Crystal & Space group & Functional & Result & measured \\
\hline
rocksalt strontium selenide & - & BLYP & a-axis lattice constant 6.392 Å & a = 6.246 Å (rock salt) \\
ScAu & Pm$\bar{3}$m & DFT-LDA & a-axis lattice constant 3.320 Å & a = 3.37 Å (diffraction) \\
CsCl-type YIr & - & vdW-DF3-opt2 & a-axis lattice constant 3.405 Å & a = 3.4 Å (diffraction) \\
Cr2(SO4)3 & R-3 & PBE0 & a-axis lattice constant 8.189 Å; lattice parameter c 22.047 Å & a = 8.124, c = 21.944 Å (diffraction) \\